Computed values

| formula | space group | system | method | remark | result | measured |
|---|---|---|---|---|---|---|
| CuAlTe2 (copper aluminum ditelluride) | - | sheet | PW91 | - | electron effective mass 0.20 m_e | - |
| Ta2O5 (tantalum pentoxide) | Cmmm | - | LDA | - | calculated band gap 2.1 eV | Ta2O5 (phase not stated): band gap = 3.85 eV (crystalline) |
| Ge7C | P3m1 | - | PET-OMat-S (machine-learned potential) | - | elastic constant C44 40.45 GPa; Poisson's ratio (Hill average) 0.229; Vickers hardness (empirical estimate) 6.587 GPa; longitudinal speed of sound in a polycrystal 4.899 km/s; transverse speed of sound in a polycrystal 2.904 km/s; elastic Debye temperature 347.7 K | - |
| NbMoO5 | Amm2 | (010)-plane biaxial strain: +1% | PET-OMat-S (machine-learned potential) | - | energy relative to the unstrained cell 3.206 meV/atom; mean in-plane stress, positive in tension 3.609 GPa | - |
| ZrSi2CGe2 | Cm | - | r2SCAN | - | mean distance from the Zr site to its first shell of neighbours 2.243 Å | - |
| ZrGe2SiO8 | Cmm2 | - | HSE03 | - | calculated smallest direct gap 3.860 eV | - |
| Ag2ZnGeS4 | I-4 | (001)-plane biaxial strain: +0.75% | HSE06@PBE | - | calculated band gap 2.1 eV | unstrained Ag2ZnGeS4 (tetragonal, I-42m): band gap = 2.5 eV |
| TaNb3As2P2 | Cm | -2.4% strain along the [010] axis, no transverse cell relaxation | mBJ | - | calculated band gap 0.0 eV | - |
| HfTiAl3C4 | P-6m2 | - | PBEsol | - | density of states within about 0.4 eV of the Fermi level 0.135 states/eV per atom | - |
| LiPbAlBi2 | Pmmm | - | PBEsol | - | volume 32 Å³/atom | - |
| LiVNCl | P-6m2 | - | PBEsol | - | density of states within about 0.2 eV of the Fermi level 0.499 states/eV per atom; spin polarisation near the Fermi level 28.37 %; largest spin moment on one atom 0.662 μB | - |
| Ta3V3GaGe | R3 | (10-10)-plane biaxial strain: -0.75% | PBEsol | - | calculated band gap 0.0 eV | - |
| tetragonal zirconia | - | +2.4% uniaxial deformation along [110] | PBEsol | doubtful | hole mass (harmonic mean over directions) 1.376 m_e | - |
| Ga2Ta3 | P4/mbm | - | LDA | - | volume 16 Å³/atom | - |
| fluorite-type lutetium dihydride | Fm-3m | (111)-plane biaxial strain: -0.5% | PBEsol | - | lattice constant a 4.950 Å; density 9.693 g/cm³; mean distance to the nearest neighbour 2.142 Å; shortest distance from Lu to its first shell of neighbours 2.142 Å; longest distance from Lu to its first shell of neighbours 2.148 Å; strain normal to the (111) plane 0.219 % | unstrained LuH2 (cubic fluorite-type, Fm-3m): a = 5.033 Å (powder); unstrained LuH2 (fluorite, Fm-3m): density = 9.22 g/cm³ |
| BaSrFeH6 | F-43m | - | LDA | - | calculated band gap 1.0 eV | - |